DFT results

Calculations on In2HfGeO7 [Cm] with PET-OMat-S (machine-learned potential) yield a shear modulus (VRH average) of 38.90 GPa and a VRH-averaged elastic modulus E of 105.0 GPa.
With PET-OMat-S (machine-learned potential), we obtain for Zr3Hf3N8 (zirconium hafnium nitride) [R-3m] a shear modulus (VRH average) of 72.60 GPa, a VRH-averaged elastic modulus E of 194.3 GPa, a c11 of 310.0 GPa, a c12 of 153.8 GPa, a c13 of 134.0 GPa and a c33 of 336.2 GPa.
In experiments on NiFeCo (alloy, Fm-3m), the shear modulus is 65 GPa (isotropic average from single-crystal sound velocities). In experiments on NiFeCo (fcc, Fm-3m), the Young's modulus is 162.3 GPa (tensile test). With MEAM (force field), we obtain for the Ni-Fe-Co compound NiFeCo [I4mm] a shear modulus (VRH average) of 70.22 GPa, a VRH-averaged elastic modulus E of 187.9 GPa, a c11 of 345.6 GPa, a c12 of 85.07 GPa, a c13 of 148.3 GPa and a c33 of 284.9 GPa.
Calculations on Ti2Pd2GeSi [Pmn21] with SevenNet-0 (machine-learned potential) yield a shear modulus (VRH average) of 32.37 GPa, a VRH-averaged elastic modulus E of 90.55 GPa, a ν (Hill average) of 0.399, a longitudinal sound speed in the polycrystalline material of 5.108 km/s, a v_t (polycrystal) of 2.098 km/s and a θ_D from elastic constants of 284.1 K.
With rigid-ion Morse (force field), we obtain for zinc tin trioxide [C2/m] a shear modulus (VRH average) of 55.35 GPa and a VRH-averaged elastic modulus E of 147.8 GPa.
With SevenNet-l3i5 (machine-learned potential), we obtain for Mg3CuS4 (magnesium copper sulfide) [P-6m2] a shear modulus (VRH average) of 15.89 GPa, a VRH-averaged elastic modulus E of 43.87 GPa, a c11 of 81.29 GPa, a c12 of 65.14 GPa, a c13 of 40.97 GPa and a c33 of 94.57 GPa.
With SevenNet-l3i5 (machine-learned potential), we obtain for TaNb2P3 (tantalum niobium phosphide) [Amm2] a shear modulus (VRH average) of 125.0 GPa and a VRH-averaged elastic modulus E of 307.9 GPa.
Calculations on HfZrN2 (hafnium zirconium nitride) [P-6m2] with PET-OMAD-S (machine-learned potential) yield a shear modulus (VRH average) of 150.4 GPa, a VRH-averaged elastic modulus E of 372.1 GPa, a c11 of 448.1 GPa, a c12 of 149.5 GPa, a c13 of 117.1 GPa and a c33 of 458.1 GPa.
Calculations on ScCu2InO4 (scandium copper indium oxide) [P2/m] with GGA-PBE yield a shear modulus (VRH average) of 38.55 GPa, a VRH-averaged elastic modulus E of 105.0 GPa, a ν (Hill average) of 0.361, a longitudinal sound speed in the polycrystalline material of 5.786 km/s and a v_t (polycrystal) of 2.696 km/s.
With PET-OMat-S (machine-learned potential), we obtain for Ba2GaSbS6 [Fm-3m] a shear modulus (VRH average) of 24.61 GPa, a VRH-averaged elastic modulus E of 64.44 GPa, a c11 of 90.29 GPa, a c12 of 39.29 GPa and a c44 of 24.03 GPa.
With GGA-PBE, we obtain for GaYN2 (gallium yttrium nitride) [R3m] a shear modulus (VRH average) of 29.42 GPa, a VRH-averaged elastic modulus E of 81.48 GPa, a c11 of 176.1 GPa, a c12 of 77.64 GPa and a c13 of 78.79 GPa.
With MACE-MPA-0 (machine-learned potential), we obtain for Mn2CoNi [P4/mmm] a shear modulus (VRH average) of 82.81 GPa, a VRH-averaged elastic modulus E of 212.1 GPa, a c11 of 215.6 GPa, a c12 of 143.0 GPa, a c13 of 125.9 GPa and a c33 of 231.2 GPa.
With GFN1-xTB (tight binding), we obtain for Ga3InO6 (gallium indium oxide) [R3] a shear modulus (VRH average) of 21.43 GPa, a VRH-averaged elastic modulus E of 60.74 GPa, a c11 of 213.1 GPa, a c12 of 109.3 GPa, a c13 of 72.02 GPa and a c33 of 181.0 GPa.
Calculations on VMo2N3 (vanadium molybdenum nitride) [P-3m1] with SevenNet-0 (machine-learned potential) yield a shear modulus (VRH average) of 142.9 GPa, a VRH-averaged elastic modulus E of 379.6 GPa and an energy difference ΔE with respect to the P-6m2 ordered configuration of -19.59 meV/atom.
Calculations on Ba2ZrSnO6 (barium zirconium tin oxide) [P4/mmm] with MACE-MPA-0 (machine-learned potential) yield a shear modulus (VRH average) of 82.98 GPa, a VRH-averaged elastic modulus E of 207.5 GPa, a c11 of 250.3 GPa, a c12 of 91.19 GPa, a c13 of 77.97 GPa and a c33 of 251.9 GPa.
Experimentally, InP (F-43m) has a shear modulus of 34.3 GPa (isotropic average of measured elastic constants) and a Young's modulus of 86 GPa. Calculations on wurtzite InP [P63mc] with SevenNet-l3i5 (machine-learned potential) yield a shear modulus (VRH average) of 35.39 GPa, a VRH-averaged elastic modulus E of 88.80 GPa, a c11 of 111.9 GPa, a c12 of 37.54 GPa, a c13 of 33.63 GPa and a c33 of 109.3 GPa.
With GGA-PBEsol, we obtain for InGaAlAs3 (indium gallium aluminum arsenide) [P63mc] a shear modulus (VRH average) of 33.60 GPa, a VRH-averaged elastic modulus E of 85.87 GPa, a c11 of 113.4 GPa, a c12 of 44.58 GPa, a c13 of 31.93 GPa and a c33 of 136.9 GPa.
With MACE-MPA-0 (machine-learned potential), we obtain for Ir4GeSi3 [Pm] a shear modulus (VRH average) of 90.95 GPa and a VRH-averaged elastic modulus E of 235.4 GPa.
With SevenNet-l3i5 (machine-learned potential), we obtain for CdZn3Te4 (cadmium zinc telluride) [P-43m] a shear modulus (VRH average) of 17.28 GPa, a VRH-averaged elastic modulus E of 45.56 GPa, a c11 of 54.95 GPa, a c12 of 35.26 GPa, a c44 of 25.17 GPa and a ν (Hill average) of 0.319.
With MACE-MPA-0 (machine-learned potential), we obtain for NdAuCd [P63/mmc] a shear modulus (VRH average) of 20.34 GPa, a VRH-averaged elastic modulus E of 54.60 GPa, a ν (Hill average) of 0.342, a longitudinal sound speed in the polycrystalline material of 2.880 km/s, a v_t (polycrystal) of 1.410 km/s and a θ_D from elastic constants of 162.2 K.
With PET-OMAD-S (machine-learned potential), we obtain for MoAg [Cmmm] a shear modulus (VRH average) of 59.10 GPa, a VRH-averaged elastic modulus E of 161.0 GPa, a ν (Hill average) of 0.362, a longitudinal sound speed in the polycrystalline material of 5.037 km/s, a v_t (polycrystal) of 2.344 km/s and a θ_D from elastic constants of 313.6 K.
Calculations on LaYO3 [P3m1] with GGA-PBEsol yield a shear modulus (VRH average) of 40.04 GPa, a VRH-averaged elastic modulus E of 109.2 GPa, a c11 of 225.0 GPa, a c12 of 144.8 GPa and a c13 of 89.99 GPa.
Calculations on In3PAs2 [I-4m2] with PET-OMAD-S (machine-learned potential) yield a shear modulus (VRH average) of 26.80 GPa, a VRH-averaged elastic modulus E of 69.34 GPa, a c11 of 99.05 GPa, a c12 of 24.30 GPa, a c13 of 44.49 GPa and a c33 of 78.86 GPa.
With r²SCAN, we obtain for TiSiC2 [P3m1] a shear modulus (VRH average) of 85.69 GPa, a VRH-averaged elastic modulus E of 223.8 GPa, a c11 of 353.3 GPa, a c12 of 115.6 GPa and a c13 of 109.5 GPa.
With MACE-MPA-0 (machine-learned potential), we obtain for Nb4CN3 [Cm] a shear modulus (VRH average) of 137.0 GPa, a VRH-averaged elastic modulus E of 364.1 GPa, a highest Γ-point phonon frequency of the simulation cell of 580.0 1/cm, an energy difference ΔE with respect to the Cmm2 ordered configuration of -0.142 meV/atom, a ν (Hill average) of 0.329 and a longitudinal sound speed in the polycrystalline material of 8.206 km/s.
Calculations on SiGe9 [Imm2] with GGA-PBE yield a shear modulus (VRH average) of 46.82 GPa, a VRH-averaged elastic modulus E of 112.2 GPa, a ν (Hill average) of 0.198, a H_V (empirical estimate) of 7.070 GPa, a longitudinal sound speed in the polycrystalline material of 5.093 km/s and a v_t (polycrystal) of 3.126 km/s.
Calculations on AlInSiGeO7 [P1] with MACE-MPA-0 (machine-learned potential) yield a shear modulus (VRH average) of 67.15 GPa and a VRH-averaged elastic modulus E of 175.6 GPa.
Measurements on BaTiO3 (P4mm) at ambient pressure find a shear modulus of 37 GPa (298 K). Measurements on BaTiO3 (cubic, Pm-3m) at ambient pressure find a Young's modulus of 120 GPa (ceramic, above Tc), a C11 of 214 GPa, a C12 of 140 GPa and a C44 of 119 GPa. Calculations on cubic perovskite barium titanium oxide (at 4 GPa, started as Pm-3m) with SevenNet-0 (machine-learned potential) yield a shear modulus (VRH average) of 104.3 GPa, a VRH-averaged elastic modulus E of 261.5 GPa, a c11 of 303.6 GPa, a c12 of 113.4 GPa and a c44 of 110.9 GPa.
In the lab, NiO (Fm-3m) shows a shear modulus of 90.8 GPa (at 298 K, from the elastic constants), a Young's modulus of 231.9 GPa (single crystal, 298 K), a C11 of 344.6 GPa (bunsenite, single crystal, 298 K), a C12 of 125 GPa, a C44 of 105 GPa (298 K, ultrasonic) and a Poisson's ratio of 0.28 (single crystal, 298 K). With rigid-ion Morse (force field), we obtain for nickel monoxide [Fm-3m] (remark: not the ground state) a shear modulus (VRH average) of 116.0 GPa, a VRH-averaged elastic modulus E of 290.1 GPa, a c11 of 346.6 GPa, a c12 of 116.8 GPa, a c44 of 116.8 GPa and a ν (Hill average) of 0.250.
With RPBE, we obtain for GaAl2As3 (gallium aluminum arsenide) [P3m1] a shear modulus (VRH average) of 39.24 GPa and a VRH-averaged elastic modulus E of 97.12 GPa.
With MACE-MPA-0 (machine-learned potential), we obtain for the Ta-Rh-Al compound Ta4RhAl11 [C222] a shear modulus (VRH average) of 95.56 GPa and a VRH-averaged elastic modulus E of 241.7 GPa.
Calculations on Nb3CrN4 (niobium chromium nitride) [C2/m] with MACE-MPA-0 (machine-learned potential) (remark: not the ground state) yield a shear modulus (VRH average) of 85.58 GPa, a VRH-averaged elastic modulus E of 231.3 GPa, a ν (Hill average) of 0.351, a longitudinal sound speed in the polycrystalline material of 6.999 km/s, a v_t (polycrystal) of 3.349 km/s and a θ_D from elastic constants of 511.7 K.